formula; symmetry; system; experiment; method; remark; result
beta-beryllium oxide; -; +2.4% equibiaxial strain in (001); -; PET-OMat-S+D3(BJ) (machine-learned potential); -; "E_strain 11.02 meV/atom; avg. in-plane stress (+ = tension) 10.26 GPa"
monoclinic ScGe2SbTe5; #8; -; -; optB88-vdW; without LO-TO splitting; top zone-centre optical mode 196 cm⁻¹
trigonal Ba2CdF6; #164; -; -; SevenNet-0+D3(BJ) (machine-learned potential); -; incompressibility 65 GPa
tetragonal Pd2Ge; #129; -; -; DFT-r2SCAN; -; volume per atom 15.5 Å3/atom
hexagonal InYAl; #194; -; -; DFT (LDA); -; volume per atom 21.6 Å3/atom
tetragonal Ga2SbBi; #122; -; -; DFT-PBEsol; -; "c44 32.02 GPa; VRH Poisson's ratio 0.270; polycrystalline longitudinal sound velocity 3.510 km/s; v_t (polycrystal) 1.971 km/s; Debye temperature from elastic constants 210.0 K"
1T-platinum ditelluride; -; -; -; N12; -; DOS near E_F (about ±0.4 eV) 0.404 states/eV per atom
orthorhombic BaSrAg4Ge2Si2; #38; +3% equibiaxial strain in (001); -; DFT-r2SCAN; -; "unit-cell edge length a 6.564 Å; length of lattice vector b 6.579 Å; c-axis lattice parameter 10.36 Å; volumetric mass density 6.371 g/cm3; avg. NN distance r_NN 2.711 Å; minimum distance from Ba to its nearest neighbors 3.474 Å"
dhcp palladium; #194; uniaxial strain ∥ [11-20]: -1.6%; -; HSE12s; -; "DOS near E_F (about ±0.2 eV) 0.961 states/eV per atom; average v_F 3.844 10⁵ m/s; E_strain -21.16 meV/atom; longitudinal stress in uniaxial tension (+) or compression (−) 3.853 GPa"
rhombohedral Ba3P2O8; #166; -; formation enthalpy -992 kcal/mol (298 K); r2SCAN+D3(BJ)-ATM; -; enthalpy of formation -3.19 eV per atom
monoclinic Zr2TaNbO8F2; #3; -; -; DFT-r2SCAN; without LO-TO splitting; top zone-centre optical mode 906 cm⁻¹
tetragonal Ag2HgGeTe4; #82; -0.75% equibiaxial strain in (001); -; DFT-r2SCAN; -; frequency of the lowest Γ-point optical mode (negative values denote imaginary frequencies) 20.27 cm⁻¹
tetragonal lithium oxide (Li2O); #136; -; Li2O (Fm-3m): density 2013 kg/m³, or 2.013 g/cm³ (298 K); DFT-r2SCAN; -; "unit-cell edge length a 4.278 Å; c-axis lattice parameter 3.060 Å; volumetric mass density 1.772 g/cm3; avg. NN distance r_NN 1.888 Å; Li–neighbour distance averaged over the 3 closest atoms 1.900 Å"
tetragonal Ti4NiCu; #123; -; -; DFT-PBEsol; -; "resistivity–mean free path product in the basal plane 11.30 10⁻¹⁶ Ω m²; ρ_0λ along c 29.39 10⁻¹⁶ Ω m²; VRH Poisson's ratio 0.317; polycrystalline longitudinal sound velocity 6.133 km/s; v_t (polycrystal) 3.178 km/s; Debye temperature from elastic constants 434.5 K"
AgInGeSe4; I-4; +1% uniaxial strain along [001]; -; DFT-r2SCAN; -; "E_strain 0.225 meV/atom; longitudinal stress in uniaxial tension (+) or compression (−) 0.273 GPa"
orthorhombic FeRuB2; #44; -; -; DFT-r2SCAN; without LO-TO splitting; top zone-centre optical mode 877 cm⁻¹
rhombohedral CuGaC4P3N; #160; -; -; r2SCAN+D3(BJ)-ATM; -; volume per atom 25.3 Å3/atom
trigonal Al3BP3Sb; #156; -; -; DFT-HSE06; -; frequency of the lowest Γ-point optical mode (negative values denote imaginary frequencies) 43.83 cm⁻¹
trigonal Sr3Ga3Ge2SbO14; #150; +3% equibiaxial strain in (0001); -; DFT-PBEsol; -; "E_strain 11.39 meV/atom; avg. in-plane stress (+ = tension) 4.328 GPa"
Sc2Cd; P63/mmc; -; -; HSE12+SOC; -; theoretical bandgap energy 0.00 eV
Ti2SiGe; Pmmm; -; -; DFT-r2SCAN; -; enthalpy of formation -0.49 eV per atom
rhombohedral Ca3SiO5; R3m; -; volume 13.10 Å³/atom (diffraction); DFT-r2SCAN; -; volume per atom 13.6 Å3/atom
TlCu3S2; P-3m1; -; -; DSH; -; theoretical bandgap energy 2.40 eV
rhombohedral LaAuS2; #166; -; -; DFT-PBEsol; -; theoretical bandgap energy 2.12 eV